{"compound": "UMoB4", "space_group": "Cmmm", "method": "r2SCAN meta-GGA", "D_calc [g/cc]": 9.89, "decomposition energy (negative if stable) [meV per atom]": 3, "total DOS at the Fermi energy [per eV per atom]": 0.44}
{"compound": "InPd2Ce", "space_group": "P63/mmc", "method": "DFT (PBE)", "formation enthalpy [eV atom⁻¹]": -0.71}
{"compound": "ScAu2GaSi", "space_group": "I4mm", "method": "r2SCAN meta-GGA", "net magnetization [μB per atom]": 0.00}
{"compound": "W2Ba4LiN7", "space_group": "P2/c", "method": "HSE06 hybrid DFT", "calculated band gap [eV]": 3.00}
{"compound": "MgLa2Sb4", "space_group": "P-4m2", "system": "compare: elements", "method": "RPBE", "RPBE equilibrium volume [A^3/atom]": 31.97, "ΔEf (RPBE) [eV atom⁻¹]": -0.821}
{"compound": "KHf3Te6", "space_group": "P-31m", "method": "r2SCAN+rVV10", "net magnetization [μB per atom]": 0.00}
{"compound": "Al3CuY3Ge2", "space_group": "P-62m", "method": "r2SCAN meta-GGA", "net magnetization [μB per atom]": 0.00}
{"compound": "Cr2ThB6", "space_group": "Immm", "method": "r2SCAN meta-GGA", "net magnetization [μB per atom]": 0.00}
{"compound": "SrTh2I6", "space_group": "P-3m1", "method": "r2SCAN+rVV10", "volume [A^3/atom]": 38.9}
{"compound": "In2ZnS4", "space_group": "R-3m", "observed": "In2ZnS4 (R3m): volume 22.65 Å³/atom (diffraction)", "method": "DFT (PBE)", "volume [A^3/atom]": 23.1}
{"compound": "VTaYB6", "space_group": "P6mm", "method": "DFT (PBE)", "D_calc [g/cc]": 7.48, "decomposition energy (negative if stable) [meV per atom]": 17, "crystal binding energy relative to isolated atoms [eV atom⁻¹]": 6.84, "total DOS at the Fermi energy [per eV per atom]": 0.27}
{"compound": "C14 Laves phase Ru2Lu", "method": "r2SCAN meta-GGA", "volume [A^3/atom]": 17.0}
{"compound": "CrSbO4", "space_group": "I41md", "system": "start: HSE06", "method": "spin-polarised G0W0 from HSE06 (with PBE+U's spin-orbit coupling added)", "HSE06+G0W0 band gap with spin-orbit coupling [eV]": 3.30, "CBM spin splitting (G0W0+SOC, HSE06 starting point) [eV]": 0.00, "HSE06+G0W0+SOC energy of the lowest empty d level relative to the conduction band minimum [eV]": 1.39}
{"compound": "AgHg2AuO4", "space_group": "P-1", "method": "vdW-DF3-opt2", "volume [A^3/atom]": 15.2}
{"compound": "Rb3GeSe3", "space_group": "C2/m", "method": "r2SCAN+rVV10", "formation enthalpy [eV atom⁻¹]": -1.17}
{"compound": "La3Sb", "space_group": "Pm-3m", "system": "(221) surface", "method": "r2SCAN meta-GGA", "E_vac − EF [eV]": 2.64}
{"compound": "CoFeTi2As2", "space_group": "Immm", "method": "r2SCAN meta-GGA", "formation enthalpy [eV atom⁻¹]": -0.68}
{"compound": "Li2WSe4", "space_group": "I-42m", "method": "r2SCAN meta-GGA", "D_calc [g/cc]": 4.30, "decomposition energy (negative if stable) [meV per atom]": 111, "crystal binding energy relative to isolated atoms [eV atom⁻¹]": 3.80}
{"compound": "SnHg2F6", "space_group": "C2/m", "method": "r2SCAN meta-GGA", "volume [A^3/atom]": 17.4}
{"compound": "Fe2WGe", "space_group": "Fm-3m", "method": "DFT (PBE)", "net magnetization [μB per atom]": 0.47}
{"compound": "FeMnLiO4", "space_group": "Pmn21", "method": "r2SCAN+U", "max. atomic moment [μB]": 3.86, "μ0M [T]": 0.00, "lowest energy among non-FM spin configurations, referenced to FM [meV per magnetic atom]": -93}
{"compound": "Al3O3N", "space_group": "Ima2", "observed": "Al3O3N (spinel, Fd-3m): Young's modulus 330 GPa (298 K)", "method": "r2SCAN meta-GGA", "modulus of rigidity [GPa]": 143, "elastic modulus [GPa]": 355}
{"compound": "TaNaSe2", "space_group": "P63/mmc", "method": "r2SCAN meta-GGA", "bulk modulus K [GPa]": 72}
{"compound": "RuFeP", "space_group": "Pnma", "method": "r2SCAN meta-GGA", "formation enthalpy [eV atom⁻¹]": -0.42}